| Crystal | Space group | Case | Functional | Remark | Result | measured |
|---|---|---|---|---|---|---|
| In3Ga2Sb5 | R3m | (0001)-plane biaxial strain: -1% | LDA | - | electronic density of states near the Fermi level (within about 0.2 eV) 0.029 states/eV per atom; strain energy 1.970 meV/atom; ⟨σ∥⟩ (tension positive) -1.046 GPa | - |
| Ge2TiSnO6 | P4mm | - | WC | doubtful: it includes the strain energy of another functional's geometry | E_f -1.8 eV per atom | - |
| ScAlO3 | C2/m | -1.5% biaxial strain in the (001) plane | LDA | - | strain energy 5.396 meV/atom; ⟨σ∥⟩ (tension positive) -5.545 GPa | - |
| W2Mo | Fmmm | - | SCAN | - | electronic density of states near the Fermi level (within about 0.2 eV) 0.451 states/eV per atom; Fermi-surface average of vF 8.152 10⁵ m/s | - |
| VAg3 | Pm-3m | - | PBE | - | electronic density of states near the Fermi level (within about 0.2 eV) 0.681 states/eV per atom; Fermi-surface average of vF 3.395 10⁵ m/s; spin polarisation in the vicinity of the Fermi level 33.91 %; maximum spin magnetic moment on a single atom 2.653 μ_B | - |
| Zn2AsBr | P3m1 | - | PET-OMat-S (machine-learned potential) | - | E_f -0.4 eV per atom | - |
| RuCuAl | F-43m | (111)-plane biaxial strain: -3% | vdW-DF2 | - | strain energy 6.187 meV/atom; ⟨σ∥⟩ (tension positive) -1.967 GPa | - |
| MgAgAs-type LuAuSn | - | uniaxial [001] strain of -0.8% | PBE | - | average volume per atom 24 A^3/atom | unstrained LuAuSn (F-43m): volume 23.58 Å³/atom (diffraction) |
| Hg2SeTe | R-3m | - | PBEsol | - | crystal density 10.08 g/cm3; average nearest-neighbour interatomic distance 2.898 Å; lattice parameter a 4.130 Å; length of lattice vector c 20.34 Å; average distance from the Hg site to its 6 nearest neighbors 2.926 Å | - |
| HfZrGe2O8 | I-4 | +0.5% uniaxial strain along [110] | PET-MAD-S 1.6 (machine-learned potential) | - | strain energy 0.257 meV/atom; uniaxial stress (tension positive) 1.522 GPa | - |
| GeSi2 | Imm2 | at 1 GPa | GFN1-xTB (tight binding) | - | lowest optical-branch frequency at the BZ center (negative for an imaginary mode) 84.43 1/cm | - |
| VSnSe4 | - | 2D sheet, in-plane strain: -0.75%, biaxial | PBE | - | WF 5.5 eV | - |
| CuZn | R-3m | (0001)-plane biaxial strain: +0.75% | MACE-MPA-0 (machine-learned potential) | - | strain energy 0.849 meV/atom; ⟨σ∥⟩ (tension positive) 1.361 GPa | - |
| Sn2S3Te | C2 | - | r²SCAN | - | shortest S–neighbor distance in the first coordination shell 2.419 Å; maximum first-shell S–neighbour separation r_max 2.426 Å | - |
| W3MoSe8 | Pmm2 | uniaxial [010] strain of -3% | PBE+D3(BJ) | - | computed E_gap 0.7 eV | - |
| Ti2TaNbO8 | Pm | (100)-plane biaxial strain: +1.6% | PBEsol | doubtful | electronic density of states near the Fermi level (within about 0.4 eV) 0.493 states/eV per atom | - |
| NiHI | P6_3/mmc | - | PBEsol | doubtful | electronic density of states near the Fermi level (within about 0.2 eV) 0.466 states/eV per atom | - |
| TiTa2Nb2Ru5 | P4/mmm | (001)-plane biaxial strain: +1.5% | r²SCAN | - | lattice parameter a 3.109 Å; length of lattice vector c 16.30 Å; crystal density 11.60 g/cm3; average nearest-neighbour interatomic distance 2.701 Å; shortest Ru–neighbor distance in the first coordination shell 2.674 Å; maximum first-shell Ru–neighbour separation r_max 3.153 Å | - |
| TaNbO5 | P2/m | (100)-plane biaxial strain: -1% | r²SCAN | - | average volume per atom 12 A^3/atom | - |
| SiO2 | Fddd | (001)-plane biaxial strain: +0.5% | BKS (force field) | - | strain energy 0.299 meV/atom; ⟨σ∥⟩ (tension positive) 0.701 GPa | - |
| AlInGa2O6 | Cm | - | SevenNet-l3i5 (machine-learned potential) | - | E_f -2.0 eV per atom | - |
| FeNiB2 | Amm2 | +1% uniaxial strain along [010] | vdW-DF-C09 | - | net magnetic moment μ 0.2 μB/atom | - |
| HfTa4NbC6 | P3m1 | uniaxial [11-20] strain of +1.2% | PET-OMat-S (machine-learned potential) | - | average volume per atom 12 A^3/atom | - |
| GeBi2Te4 | R-3m | - | PBEsol | - | E_f 0.0 eV per atom | formation enthalpy -114 kJ/mol |
| YCI | - | 2D sheet, uniaxially strained by +1.5% along a shortest lattice vector | LDA | - | electronic density of states near the Fermi level (within about 0.2 eV) 0.265 states/eV per atom | - |
| MoSTe | - | 2D sheet | r²SCAN | doubtful | ionisation energy 6.0 eV | - |
| Pt2CuPb | Fm-3m | fixed Pt2CuHg cell | PBEsol | - | computed E_gap 0.0 eV | - |
| RbCu4S3 | P4/mmm | - | PET-OMat-S (machine-learned potential) | - | average volume per atom 18 A^3/atom | - |
| Li18Pb5Si3 | P3m1 | - | r²SCAN | - | electronic density of states near the Fermi level (within about 0.4 eV) 0.214 states/eV per atom | - |
| HfZrO4 | - | 2D sheet, uniaxial strain of -1% in the sheet plane, transverse to the shortest primitive vector | HSE06@PBE | - | computed E_gap 6.5 eV | - |
| HfSnO4 | Cmmm | uniaxial [100] strain of -2.4% | PBEsol | - | maximum first-shell O–neighbour separation r_max 2.091 Å; strain averaged over the two transverse directions 0.416 % | - |
| SbNbTe4 | - | 2D sheet, uniaxial strain of +3% in the sheet plane, transverse to the shortest primitive vector | PBEsol | - | electronic density of states near the Fermi level (within about 0.2 eV) 0.698 states/eV per atom; uniaxial stress (tension positive) 1.030 N/m | - |